DFT results

Formula, Space group, Case, experiment, Method, Remark, Volume [Å^3/atom]
Zn2Cd2S2TeSe, P4/mmm, -, -, DFT-r2SCAN, -, 21.3
ordered Si3.5Ge0.5C3, R3m, at 3 GPa, -, r2SCAN+rVV10, -, 11.5
Ti2NbCo6Ni3, R3m, -, -, DFT-r2SCAN, -, 11.4
magnesium hafnate, P4mm, -, -, SevenNet-l3i5+D3(BJ) (machine-learned potential), -, 13.6
Hg3S2Te, Cc, Cc ordered phase, -, PET-OMat-S (machine-learned potential), -, 30.0
PbHgS2, P3m1, at 2 GPa, -, SCAN, -, 28.7
digallium pentatelluride, Cmc2_1, +0.8% uniaxial deformation along [100], -, rev-vdW-DF2, -, 32.1
tungstenite (tungsten(IV) sulfide), P6_3/mmc, -, volume 17.68 Å³/atom (diffraction), GFN1-xTB (tight binding), doubtful: it relaxed to a cell whose proportions differ from the given one's by over 8%, 17.1
chalcopyrite cadmium tin diarsenide, -, biaxially strained by -1.5% in the (110) plane, -, PET-OMat-S (machine-learned potential), -, 29.1
LaNa3S3, R-3, -, -, DFT-PBEsol, -, 25.2
Mo2Ru3Co3, Amm2, -, -, PET-OMat-S (machine-learned potential), -, 13.0
Cu3AgSn2S4Se2, P1, -, -, DFT-r2SCAN, -, 22.1
LaNiRuGe2, I-4m2, -, -, DFT-PBEsol, -, 17.6
ordered CGe0.5Si0.5, R3m, -, -, r2SCAN+rVV10, -, 12.0
Sr3MoS6, C2/m, -, -, SevenNet-0 (machine-learned potential), doubtful: it relaxed to a cell whose proportions differ from the given one's by over 8%, 25.5
Cu4InGaAl2S8, Amm2, -, -, PET-OMat-S+D3(BJ) (machine-learned potential), -, 18.8
Ta4Os2NiPdSn4, I-4, biaxially strained by -1.5% in the (001) plane, -, DFT-r2SCAN, -, 19.1
In3Ga2P4As, I-4m2, at 1.5 GPa, -, PET-OMAD-S+D3(BJ) (machine-learned potential), -, 22.6
Ga6AlAsSb6, R3m, -, -, PET-OMAD-S (machine-learned potential), -, 27.8
Be4OsGe, F-43m, -, -, DFT-PBEsol, -, 9.5
MgHfPb2O6, F-43m, -, -, r2SCAN+rVV10, -, 14.1
Ta3Co7FeAl, P3m1, -, -, SevenNet-0 (machine-learned potential), -, 12.5
InAs2Al2P5, C2221, -, -, DFT-r2SCAN, -, 21.1
Sc4AuAg2Al, R-3m, -, -, r2SCAN+SOC, -, 19.7
MgIn2SiO6, R-3, -, -, DFT-PBEsol, -, 10.3
Ta4CrC4, I4/m, -, -, MACE-MPA-0 (machine-learned potential), -, 11.7
MgInAsSe, R3m, -, -, DFT-PBEsol, -, 27.4
PdS2O5, C2/c, -, -, r2SCAN+rVV10, -, 14.0
MnRh4Au, P-1, -, -, DFT-r2SCAN, -, 14.4
Ni2Ge, P4/nmm, -2% biaxial strain in the (001) plane, -, DFT-PBEsol, -, 11.7
CaAuBi, P6_3/mmc, -, CaAuBi (F-43m): volume 26.80 Å³/atom (diffraction), DFT-PBEsol, -, 26.4
TaW3Mo4Ru4Pt4, Immm, biaxially strained by -1.5% in the (001) plane, -, PET-OMat-S (machine-learned potential), -, 15.0